## W3Nb2 in R-3m
SevenNet-l3i5 (machine-learned potential) results
volume: 16.8 Å³/atom

## antifluorite Rb2Te in Fm-3m
r²SCAN results
volume: 52.2 Å³/atom

## Sr2Sn in Pnma
GGA-PBEsol results
volume: 36.6 Å³/atom
experimental value: volume = 37.95 Å³/atom (diffraction)

## wurtzite BN, (10-10) biaxial strain, ε = +2%
revPBE+D3(BJ) results
volume: 6.0 Å³/atom
experimental value: unstrained BN (F-43m): volume = 5.91 Å³/atom (diffraction)

## antifluorite Na2Te, P = 6 GPa
AM05 results
volume: 26.5 Å³/atom
experimental value: Na2Te (Fm-3m) at ambient pressure: volume = 32.60 Å³/atom (diffraction)

## TiS in P-6m2
r²SCAN results
volume: 14.8 Å³/atom
experimental value: TiS (R-3m): volume = 14.86 Å³/atom (diffraction)

## chalcopyrite LiGaTe2, P = 0.5 GPa
DFT-LDA results
volume: 27.8 Å³/atom

## TiTaCu2 in P4/mmm
DFT-LDA results
volume: 13.8 Å³/atom

## löllingite (FeAs2), P = 20 GPa
GGA-PBEsol results
volume: 13.3 Å³/atom
experimental value: FeAs2 (Pnnm) at ambient pressure: volume = 15.23 Å³/atom (diffraction)

## AlB2-type NbB2 in P6/mmm, P = 4 GPa
SevenNet-l3i5 (machine-learned potential) results
volume: 9.3 Å³/atom

## Hf2N2S in P-3m1, at 3 GPa
GGA-PBEsol results
volume: 13.7 Å³/atom

## PdNiSi4 in R-3m
PET-OMat-S (machine-learned potential) results
volume: 14.8 Å³/atom

## PdTe2 in P-3m1, (0001) biaxial strain, ε = +2.4%
PET-MAD-S 1.6 (machine-learned potential) results
volume: 25.7 Å³/atom
experimental value: unstrained PdTe2 (P-3m1): volume = 23.90 Å³/atom (113 K, diffraction)

## Ta2RuAl in I4/mmm
r²SCAN results
volume: 16.0 Å³/atom

## ordered CdS0.5Se0.5 in P-6m2
MACE-MPA-0 (machine-learned potential) results
volume: 22.3 Å³/atom

## ZrTiGe in R3m
GGA-PBE results
volume: 20.5 Å³/atom

## ordered CsI0.5Br0.5 in P4/mmm
PET-OMAD-S (machine-learned potential) results
volume: 42.1 Å³/atom

## O3-NaRhO2 in R-3m
GGA-PBE results
volume: 11.2 Å³/atom
experimental value: volume = 10.75 Å³/atom (diffraction)

## bcc Nb
r²SCAN results
volume: 18.0 Å³/atom
experimental value: volume = 17.98 Å³/atom (diffraction)

## Ta2WCN2 in P3m1
r²SCAN results
volume: 10.7 Å³/atom

## CdPbS2 in P-4m2
GGA-PBEsol results
volume: 29.5 Å³/atom

## hexagonal diamond Si in P63/mmc
SCC-DFTB (tight binding) results
volume: 20.4 Å³/atom
experimental value: Si (Fd-3m): volume = 20.02 Å³/atom (300 K, diffraction)

## AuIn2 in Fm-3m
PET-MAD-S 1.6 (machine-learned potential) results
volume: 23.7 Å³/atom
experimental value: volume = 22.91 Å³/atom (diffraction)

## wurtzite BeO in P63mc, at 20 GPa
SCAN results
volume: 6.3 Å³/atom
experimental value: BeO (P63mc) at ambient pressure: volume = 6.90 Å³/atom (diffraction)

## MgPt in P-6m2
GGA-PBE results
volume: 16.5 Å³/atom

## ZrWTi2Ge4 in I-4m2
PET-MAD-S 1.6 (machine-learned potential) results
volume: 17.7 Å³/atom

## ordered BeTe0.5Se0.5 in P-4m2
GGA-PBEsol results
volume: 19.5 Å³/atom

## zincblende CdS, (001) biaxial strain, ε = +1.5%
Stillinger-Weber (force field) results
volume: 25.3 Å³/atom
experimental value: unstrained CdS (F-43m): volume = 24.81 Å³/atom (diffraction)

## chalcopyrite AgGaTe2
GGA-PBE results
volume: 31.5 Å³/atom
experimental value: volume = 29.51 Å³/atom (diffraction)

## PtCoNiAl3 in P4mm
GGA-PBEsol results
volume: 12.4 Å³/atom

## AgZnP in F-43m
AM05 results
volume: 17.1 Å³/atom

## AuAgCd2 in Fm-3m
vdW-DF-cx results
volume: 18.4 Å³/atom
experimental value: volume = 18.35 Å³/atom (diffraction)